DFT results

With OFR2, we obtain for body-centered cubic lithium (-1.2% [001] uniaxial strain) a density of states within about 0.2 eV of the Fermi level of 0.470 states/eV per atom, a mean Fermi velocity of 8.500 10⁵ m/s, a Drude plasma energy (mean over directions) of 6.835 eV, a Drude plasma energy (in the basal plane) of 6.834 eV, a Drude plasma energy (along c) of 6.837 eV and a resistivity times mean free path, ρλ (mean over directions) of 9.229 10⁻¹⁶ Ω m². Experiment gives unstrained Li (Im-3m) a plasma energy of 6.4 eV (by fitting optical data) and a plasma energy of 6.4 eV (Drude fit to optical data). Calculations on AlNbO₄ (aluminum niobate) in No. 13 with DFT-PBEsol yield a shear modulus (Hill average) of 91.95 GPa, a Young's modulus (Hill average) of 240.9 GPa, a highest zone-centre vibration of the computed cell of 830.7 cm⁻¹, a Poisson's ratio (Hill average) of 0.310, a longitudinal speed of sound in a polycrystal of 8.102 km/s and a transverse speed of sound in a polycrystal of 4.253 km/s. Calculations on hexagonal cadmium selenide (+1% [11̄00] uniaxial strain) with DFT-HSE06 yield a calculated smallest direct gap of 1.535 eV. In the lab, unstrained CdSe (P63mc) shows a band gap of 1.73 eV (bulk). With DFT-r2SCAN, we obtain for InAg₂Au₃ in No. 187 (+2.25% shear deformation between [112̄0] and [0001]) a mean distance to the nearest neighbour of 2.874 Å, a shortest distance from In to its first shell of neighbours of 2.947 Å and a longest distance from In to its first shell of neighbours of 3.015 Å. With DFT-PBEsol, we obtain for In₂AgSc in No. 225 a bulk modulus of 70 GPa. Calculations on Bi₄Mg₅Ca in No. 164 with DFT (LDA) yield a volume of 28 Å³/atom. Calculations on anti-ThCr2Si2-type BiGd₂O₂ (-0.5% [001] uniaxial strain) with MACE-MPA-0 (machine-learned potential) (remark: without LO-TO splitting) yield a top optical phonon of 498 cm-1. With LAK, we obtain for YKSTe in No. 160 a volume of 31 Å³/atom.